How well do first-principles methods describe Zn(C4H6N2)(HPO3) (P212121)?

### Volume
| source | value | notes |
|---|---|---|
| r2SCAN+rVV10 | 9.8 Å³/atom | calculated |
| experiment | 10.21 Å³/atom | 100 K, diffraction |